1. gamma-AlLiO2: PBE calculated smallest direct gap 4.802 eV
2. MoSTe (P-3m1), 2D sheet, thickness of 4 layers: HSE06@PBE calculated smallest direct gap 1.853 eV
3. O2Si (Cc): HSE06@PBE calculated smallest direct gap 7.424 eV [experimental value: O2Si (P42/mnm): optical gap = 8.75 eV (single crystal, 290 K, optical absorption threshold)]
4. NaO3Cl (P21/m), (001) surface, 18.7 Å film: PBEsol calculated smallest direct gap 5.043 eV
5. mohite (Cu2S3Sn), (010) facet, film thickness 17.1 Å: PBEsol (remark: doubtful: the gap is so narrow that the bands may be crossed or inverted) calculated smallest direct gap 0.061 eV
6. C (Fd-3m): r²SCAN calculated smallest direct gap 5.896 eV [experimental value: smallest direct gap = 7.3 eV (ultraviolet reflectance with Kramers-Kronig analysis)]
7. S3SeSn2 (Pm): GLLB-SC calculated smallest direct gap 1.558 eV
8. PbSbAsO6 (P312), (11-20) surface, 5.1 Å film: LDA calculated smallest direct gap 2.809 eV
9. CSn (P6_3mc): HSEsol calculated smallest direct gap 1.775 eV
10. K2PtC2, (11-20) film, about 10 Å thick (on the ordered crystal's own axes), with Cs for the outermost K: HSE06@PBE calculated smallest direct gap 1.801 eV
11. S3SeW2 (Cm): HSE06@PBE calculated smallest direct gap 2.005 eV
12. BC8 Si, (110) facet, H-capped slab of thickness 7.0 Å: r²SCAN calculated smallest direct gap 1.359 eV [experimental value: bulk Si (BC8, Ia-3): band gap = 0.03 eV (direct)]
13. CdTe2Zn (P3m1), (11-20) facet, film thickness 8.8 Å: PBEsol calculated smallest direct gap 1.806 eV
14. Pb2SSe (Pmn21): LDA (remark: doubtful: the gap is so narrow that the bands may be crossed or inverted) calculated smallest direct gap 0.138 eV [experimental value: PbS0.5Se0.5 (alloy, Fm-3m): band gap = 0.33 eV (300 K)]
15. In2Si2O7 (C2/m), (110) surface, 15.4 Å film: HSE06@PBE calculated smallest direct gap 4.625 eV
16. rutile GeO2 (P42/mnm), (100) surface, 4.4 Å film: HSE03 calculated smallest direct gap 4.241 eV [experimental value: bulk GeO2 (rutile, P42/mnm): band gap = 4.6 eV]